Calculated properties

Calculations on BiSO [I4/mmm] with DFT (PBEsol) yield a theoretical max. energy gap near EF of 0.260 eV and a theoretical E_LUMO − E_HOMO of 0.260 eV. With r2SCAN meta-GGA, we obtain for Pb₂CdSeTe₂ [P3̄m1] a theoretical max. energy gap near EF of 0.418 eV and a theoretical E_LUMO − E_HOMO of 0.418 eV. Experiment gives GaAl2N3 (alloy, P63mc) a band gap of 4.87 eV (film, optical transmittance and reflectance). With HSE06 hybrid DFT, we obtain for a phosphorus atom occupying a nitrogen lattice site (next to 5 Al and 1 Ga) in GaAl₂N₃ [P4/nmm] (1 of 24 replaced) a theoretical max. energy gap near EF of 2.448 eV and a theoretical E_LUMO − E_HOMO of 2.448 eV. With r2SCAN meta-GGA, we obtain for GaBP2 [Pm] a theoretical max. energy gap near EF of 0.766 eV and a theoretical E_LUMO − E_HOMO of 0.766 eV. Calculations on a chlorine atom occupying a sulfur lattice site in AgHS [Aem2] (1 of 8 replaced) with HSE06+D3(BJ) yield a theoretical max. energy gap near EF of 1.778 eV and a theoretical E_LUMO − E_HOMO of 0.000 eV. As measured, H2CdO2 (P-3m1) has a band gap of 4.45 eV (nanostructure, 40 nm, optical absorption). With HSE06 hybrid DFT, we obtain for Ag substituting for Cd in H2CdO2 [Cm] (1 in 6) (remark: doubtful) a theoretical max. energy gap near EF of 2.183 eV. With DD-RSH-CAM, we obtain for the neutral sulfur vacancy (site 2 of 3) in ordered Mg₀.₂Cd₀.₈S [I4̄m2] (simulation box of 30 atoms) a theoretical max. energy gap near EF of 2.858 eV and a theoretical E_LUMO − E_HOMO of 2.858 eV. With HSE06 hybrid DFT, we obtain for Se substituting for Cl in a sheet of CoO8Cl2 (1 in 6) (remark: doubtful) a theoretical max. energy gap near EF of 2.104 eV. Experiment gives undoped ZrS3 (ZrSe3 type, P21/m) an optical gap of 2.2 eV (optical absorption). Calculations on a vanadium atom occupying a zirconium lattice site in zirconium trisulfide (ZrS₃) [P2₁/m] (1 of 8 replaced) with DD-RSH-CAM (remark: doubtful: the k-points may have missed a band edge, or a crossing of bands) yield a theoretical max. energy gap near EF of 2.207 eV and a theoretical E_LUMO − E_HOMO of 2.207 eV. With revTPSS, we obtain for a lead atom occupying an indium lattice site (site 3 of 3) in ScIn₃Al₄N₈ [P3m1] (1 of 9 replaced) a theoretical max. energy gap near EF of 0.628 eV and a theoretical E_LUMO − E_HOMO of 0.000 eV. With BEEF-vdW, we obtain for a magnesium atom occupying a bismuth lattice site in Ba₂Bi₂O₂Se₃ [C2/m] (1 of 6 replaced) a theoretical max. energy gap near EF of 1.745 eV and a theoretical E_LUMO − E_HOMO of 0.000 eV. Calculations on In₅GaSb₆ [Pmm2] with HSE06 hybrid DFT yield a theoretical max. energy gap near EF of 0.332 eV and a theoretical E_LUMO − E_HOMO of 0.332 eV.